Calculated properties

Ge<sub>3</sub>NiPt<sub>2</sub>Ti<sub>2</sub>Zr [Imm2] by DFT-r2SCAN => mean atomic volume 17.3 A^3/atom
tetradymite-type Sb2SeTe2 [R-3m], -3% biaxial strain in the (11-20) plane by PET-OMAD-S+D3(BJ) (machine-learned potential) => mean atomic volume 27.1 A^3/atom; vs measured: unstrained Sb2SeTe2 (R-3m): volume 30.32 Å³/atom (302 K, diffraction)
Pb<sub>4</sub>Se<sub>5</sub>Sn [R-3m] by PET-MAD-S 1.6 (machine-learned potential) => formation energy per atom -0.63 eV atom⁻¹
Si6H12N3OP [R3m] by HSE06+D3 => calculated bandgap energy 3.90 eV
GeHfPt [P6<sub>3</sub>mc] by PET-MAD-S 1.6 (machine-learned potential) => Voigt–Reuss–Hill shear modulus 53.51 GPa, Young's modulus (Voigt–Reuss–Hill average) 143.8 GPa, relative energy E<sub>rel</sub> (reference: Pnma structure) -27.14 meV per atom, polycrystalline Poisson's ratio ν (Hill average) 0.344, longitudinal sound velocity v<sub>l</sub> (polycrystalline) 4.008 km s⁻¹, transverse elastic wave velocity in the polycrystal 1.956 km s⁻¹
Hf<sub>2</sub>Pt<sub>2</sub>S<sub>3</sub>Se<sub>5</sub> [Pm] by r²SCAN+rVV10 => mass per unit volume 7.660 g/cc, average nearest-neighbour interatomic distance 2.519 Å, a-axis lattice constant 6.352 Å, b-axis length 3.669 Å, cell length c 11.52 Å, β angle of the conventional unit cell 90.04 degrees
O<sub>12</sub>RhRuSr<sub>8</sub> [R-3] by DFT-HSE06 => largest on-site spin moment 2.115 μ_B
EuMnAlIn2 [P4/mmm] by DFT-PBEsol => electron spin polarization in an energy window around E<sub>F</sub> 57.89 %, Voigt–Reuss–Hill shear modulus 28.50 GPa, Young's modulus (Voigt–Reuss–Hill average) 75.39 GPa, elastic stiffness constant C<sub>11</sub> 208.4 GPa, elastic stiffness constant C<sub>12</sub> 4.01 GPa, elastic stiffness constant C<sub>13</sub> 9.62 GPa
Hf<sub>2</sub>La<sub>2</sub>O<sub>5</sub>Se<sub>2</sub> [I4/mmm], +1.5% biaxial (001) strain at constant perpendicular cell length by HSE03 => calculated minimum vertical band gap 2.780 eV
MoNbW<sub>5</sub> [Cm], +1.5% (001) biaxial strain by DFT-r2SCAN => longest center-to-vertex distance in the Nb coordination polyhedron 2.802 Å, ε<sub>zz</sub> (z normal to the (001) plane) -1.267 %
Pt<sub>3</sub>Sb<sub>2</sub>Zn [Cmcm], lattice fixed to that of Pt<sub>3</sub>BiSb<sub>2</sub> by DFT-r2SCAN => average nearest-neighbour interatomic distance 2.736 Å, average distance from the Zn site to its 6 nearest neighbors 2.829 Å
CoIr<sub>2</sub>Mo [Cmcm], +0.75% (001) biaxial strain by PBEsol+DMFT => largest persistent d-electron local moment in the paramagnet 0.313 μ_B, highest instantaneous on-site magnetic moment of the d electrons 1.760 μ_B, quasi-particle mass in units of the bare band mass 1.259
Co<sub>7</sub>Nb<sub>2</sub> [C2/m] by MACE-MPA-0 (machine-learned potential) (remark: without LO-TO splitting) => highest optical phonon frequency at Γ 355 1/cm
ordered Ga<sub>0.8</sub>Al<sub>0.2</sub>As [I-4] by DFT-PBEsol => CBM effective mass 0.04 m0
LiNbO3-type ZnGeO3 [R3c] by rigid-ion Morse (force field) => mean atomic volume 9.4 A^3/atom
Cs<sub>2</sub>F<sub>6</sub>LiRh [P-3m1], +1% axial strain in the [11-20] direction by DFT-HSE06 => calculated minimum vertical band gap 4.798 eV
CrMoN<sub>2</sub> [P4/mmm], under an applied pressure of 6 GPa by DFT (LDA) => magnetic moment 0.44 μB per atom
Nb<sub>11</sub>Ru [Immm] by MACE-MPA-0 (machine-learned potential) => Voigt–Reuss–Hill shear modulus 28.58 GPa, Young's modulus (Voigt–Reuss–Hill average) 81.76 GPa, polycrystalline Poisson's ratio ν (Hill average) 0.430, longitudinal sound velocity v<sub>l</sub> (polycrystalline) 5.163 km s⁻¹, transverse elastic wave velocity in the polycrystal 1.806 km s⁻¹, θ<sub>D</sub> from elastic constants 234.4 K
AuSi4Sb2 [C2/m] by PET-OMat-S (machine-learned potential) => formation energy per atom 0.26 eV atom⁻¹
TaAlCo3Ni [R3m] by PBEsol+DMFT => calculated bandgap energy 0.00 eV
Cd<sub>4</sub>Hg<sub>2</sub>S<sub>5</sub>Se [P3m1] by PET-OMat-S (machine-learned potential) (remark: without LO-TO splitting) => highest optical phonon frequency at Γ 278 1/cm
CuLaN<sub>3</sub> [R-3m] by MACE-MPA-0 (machine-learned potential) => θ<sub>D</sub> from elastic constants 365.2 K
Al<sub>6</sub>Fe<sub>5</sub>Mn [P4/mmm] by rMS-RPBEl => magnetic moment 0.42 μB per atom
CrVO4-type aluminium orthophosphate by DFT-r2SCAN => calculated minimum vertical band gap 6.286 eV
In<sub>2</sub>NZn [Cmcm] by DFT (LDA) => calculated bandgap energy 0.00 eV
4H-carborundum [P6<sub>3</sub>mc], initial space group P63mc by GFN1-xTB (tight binding) => relative energy E<sub>rel</sub> (reference: P3m1 structure) 7.02 meV per atom
InS<sub>3</sub>Sb [P3m1] by AFQMC => energy of cohesion 3.380 eV atom⁻¹
CdHg2ZnTe4 [I-4], -1.6% biaxial strain in the (001) plane by DFT-PBEsol => E<sub>strain</sub> 2.534 meV per atom, direction-averaged in-plane stress σ<sub>ip</sub> (positive for tension) -0.752 GPa
AlCrF<sub>6</sub> [R-3] by LDA+U => hole effective mass m<sub>h</sub>* harmonically averaged over directions 3.500 m0, largest on-site spin moment 2.770 μ_B
As<sub>2</sub>CdGe<sub>2</sub>P<sub>2</sub>Zn [C2] by B1WC => calculated bandgap energy 1.28 eV
CdCsKPb [Ama2] by DFT-PBEsol => bulk modulus 13 GPa
GdKO<sub>6</sub>Ru<sub>2</sub> [P4/mmm] by SevenNet-l3i5 (machine-learned potential) => formation energy per atom -1.61 eV atom⁻¹